Calculated properties

Calculations on ZrTcSb (#139) with linear response in r²SCAN yield a λe-ph of 0.64.
Calculations on LiLa₂SbO₆ (#148) with DFT (r2SCAN) yield a theoretical direct band gap of 5.16 eV.
Experiment gives MoS2 (R3m) a density of 5.0098 g/cm³ (3R, single crystal). Calculations on 3R-MoS2 (R3m) with HSE06+D3 yield a theoretical direct band gap of 2.35 eV, a crystal density of 5.34 g cm⁻³ and a decomposition energy ΔEd (compound minus competing phases) of -263 meV per atom.
With DFT (r2SCAN), we obtain for NaCl-type thorium monoantimonide an integrated solar absorptance A_sol of an optically flat surface of 56 %, a plasmonic figure of merit −ε′/ε″ at 633 nm of 0.00, a R(633 nm) of 25 % and a visible light transmittance of a film 10 nm thick of 51 %.
With r²SCAN+rVV10, we obtain for mercury(I) tellurite (#28) an effective hole mass mh* along the direction of largest mass of 3.92 mₑ, a splitting between the top two valence bands at the VBM of 0.78 eV, a minimum vertical separation between the two lowest conduction bands near the CBM of 0.18 eV, a minimum splitting between the top two valence bands near the VBM of 0.42 eV, a splitting between the spin-up and spin-down conduction band minima of 0.00 eV and an energy separation between the VBM and the opposite-spin valence band edge of 0.00 eV.
Calculations on Li₂Cd₃SiAs₄ (#111) with r²SCAN with independent particles and r²SCAN's gap yield an independent-particle electronic dielectric constant of 11.50 and a polarization anisotropy of the absorption onset of 0.09 eV.
With r²SCAN+rVV10, we obtain for Rb₂PtSe₂ (#71) a crystal density of 6.05 g cm⁻³, a decomposition energy ΔEd (compound minus competing phases) of -93 meV per atom and an E_coh per atom of 3.68 eV per atom.
Calculations on rhombohedral BiAlO₃ with DFT (r2SCAN) yield a bulk modulus B0 of 133 GPa.
With r²SCAN+rVV10, we obtain for ThRuBe (#187) an atomic volume of 18.4 Å³ per atom.
Calculations on YbBeF4 (I41/a) with hybrid DFT (HSE06) yield a theoretical direct band gap of 3.38 eV.
Calculations on Nb3Ru5B2 (P4/mbm) with DFT (r2SCAN) yield a crystal density of 10.08 g cm⁻³, a decomposition energy ΔEd (compound minus competing phases) of -57 meV per atom, an E_coh per atom of 6.83 eV per atom and a DOS(EF) of 0.20 per eV per atom.
Measurements on BiTe (P-3m1) find a formation enthalpy of -34 kJ/mol (298 K, EMF of concentration cells). Calculations on BiTe (P-3m1) with DFT (PBEsol) yield a heat of formation of -0.19 eV per atom.
Calculations on CaHgGe (#194) with DFT (r2SCAN) yield a net spin moment of 0.00 μB/atom.
With r²SCAN+rVV10, we obtain for LuAu₃ (#59) a crystal density of 17.01 g cm⁻³, a decomposition energy ΔEd (compound minus competing phases) of -7 meV per atom, an E_coh per atom of 4.75 eV per atom and a DOS(EF) of 0.32 per eV per atom.
Calculations on pyrochlore Mn₂In₂O₇ with r²SCAN+U yield an electron effective mass m* of 0.40 mₑ.
Calculations on TlPt₂S₃ (#164) with hybrid DFT (HSE06) yield a theoretical direct band gap of 1.76 eV, a crystal density of 8.33 g cm⁻³ and a decomposition energy ΔEd (compound minus competing phases) of -37 meV per atom.